Compound & Symmetry & System & Theory & Remark & Result & measured \\
\hline
NiB & Cmcm & - & PBEsol & - & formation energy per atom -0.30 eV/atom & formation enthalpy -46.4 kJ/mol (orthorhombic, 298 K) \\
Mg₁₀Pd₁₁Au₂ & I4/mmm & - & r2SCAN & - & mean atomic volume 15.8 Å³ per atom & - \\
ordered NbSe₁.₂S₀.₈ & P6̄m2 & - & PBE & - & calculated band gap Eg 0.00 eV & - \\
Ca₂DySi₃ & Cmcm & - & r2SCAN & 4f levels left out & calculated band gap Eg 0.00 eV & - \\
MgO: MgO with 2 B and 1 H added, and 2 Mg removed, in charge state +1, structure 2fb7a2 & - & - & our DFT code (PBEsol) & - & E − E_start -2.35 eV & - \\
Mg₂ZnCl₆ & P3̄1m & - & r2SCAN & - & mass density 2.63 g cm⁻³; energy relative to competing phases 15 meV atom⁻¹; E_coh 3.30 eV/atom & - \\
Pd₆B & P2/c & - & r2SCAN & - & mean atomic volume 14.0 Å³ per atom & - \\
4H-SiC, doped with 10^20.4 cm⁻³ Al and 10^19.8 cm⁻³ Ge, grown at 2200 °C with anion share 0.9 & - & - & VASP (PBEsol) & in holes, at the solubility limit & base-10 logarithm of the doping limit per cm³ 20.69 & - \\
ThInPo & I4/mmm & - & PBEsol & - & mean atomic volume 29.8 Å³ per atom & - \\
2:1 mixed CH₃/SiH₃ monolayer on +1.2% strained Ge(111) & - & - & our DFT code (LDA) & - & E_graft 0.165 eV per site; depth of the valence band maximum below the vacuum level 4.13 eV & - \\
LiHf(CN₂)N & R3̄m & - & r2SCAN & - & net magnetization 0.00 Bohr magnetons per atom & - \\
Ni₂In₂Ga(011̄2) & P3̄m1 & no spin & r2SCAN & - & work function Φ 4.66 eV & - \\
Na5(N3)Cl4 & C2/m & - & DD-RSH-CAM & - & calculated band gap Eg 7.99 eV & - \\
Ti3As4Se2S4 & P-3m1 & (0001) surface & r2SCAN & - & work function Φ 5.80 eV & - \\
BAs doped to 10^19.2 cm⁻³ with beryllium, grown at 825 °C in 10^−3.5 bar of hydrogen with the anion chemical potential a fraction 1 of the way from the anion-poor to the anion-rich limit, and subsequently annealed at 575 °C & - & - & VASP (PBEsol with hybrid band edges) & an upper limit & decimal logarithm of the compensation charge density in cm⁻³ 12 & - \\
PrIr₃B₂ & P6/mmm & - & r2SCAN & - & mean atomic volume 13.8 Å³ per atom & volume 13.60 Å³/atom (diffraction) \\
Ba3ZrO5 & P4/mmm & - & PBE & - & mean atomic volume 18.4 Å³ per atom & - \\
La₃SnB(310) & Pm3̄m & - & r²SCAN+rVV10 & - & γ_surf 1.04 J/m2 & - \\
CaTh2N3 & P-3m1 & - & PBE & - & mass density 8.86 g cm⁻³; E_coh 6.48 eV/atom; total density of states (TDOS) at EF 0.28 per eV per atom & - \\
TiMo₂Si₆ & C222 & - & r2SCAN & - & calculated band gap Eg 0.00 eV & - \\
threefold vacancy beside Ta and La in HfO2 at Δμ(O) = −2.5 eV & - & - & VASP (PBEsol, Makov-Payne) & - & thermal trap depth of the first electron 1.46 eV; first-electron lattice relaxation energy E_rel 1.09 eV; U_eff 0.323 eV; EB 1.07 eV & - \\
Si: silicon with 1 B and 2 Zn added, and 1 Si removed, in charge state +1, structure 1e104b & - & - & our DFT code (PBEsol) & - & E − E_start -2.56 eV & - \\
PaCu₄Al₈ & I4/mmm & hydrogen interstitial & r2SCAN & - & E_bind (single H interstitial) -0.61 eV; effective volume of one added hydrogen atom 1.9 Å^3; change in total magnetic moment of the cell on adding one H atom 0.00 μB & - \\
LiCa & Pm-3m & - & PBEsol & - & net magnetization 0.00 Bohr magnetons per atom & - \\